Simulation summary

wurtzite ZnTe (P63mc) / DD-r2SCANH / calculated E_gap: 2.39 eV [measured: ZnTe (P63mc): band gap = 2.3 eV (nanostructure, micro-photoluminescence of single nanowires at room temperature)]
GaN (Fmm2) / vdW-DF3-opt1 / calculated E_gap: 0.82 eV [measured: GaN (P63mc): band gap = 3.39 eV (bulk)]
Ti2RuNi2Si5 (P4mm) / HSEsol / calculated E_gap: 0.00 eV
MgCd2Zn2O5 (P1), -3% biaxial strain parallel to (001), zero out-of-plane strain / HSE06 / calculated E_gap: 2.05 eV
In4AlP4Sb (Imm2), at 1 GPa / HSEsol / calculated E_gap: 1.00 eV
C12H14N4O6Hg (P-1), using the C12H14N4O6Zn cell parameters / GW (G0W0@HSE06) / calculated E_gap: 5.17 eV
Co2Pt (Cmcm), spiral order, spins rotating in 90° steps / WC / calculated E_gap: 0.00 eV
LiRhNiGa (F-43m) / PBEsol / calculated E_gap: 0.00 eV